First-principles data

VMo2C2 (No. 166) | PBEsol | volume per atom 10.8 A^3/atom
TiS (P-6m2) | PET-OMAD-S (machine-learned potential) | volume per atom 14.3 A^3/atom [experiment: TiS (R-3m): volume 14.86 Å³/atom (diffraction)]
Ag2Zn2TeO6 (No. 12) | r2SCAN | volume per atom 13.9 A^3/atom
Ba5SrTiO8 (Immm) | r2SCAN | volume per atom 19.6 A^3/atom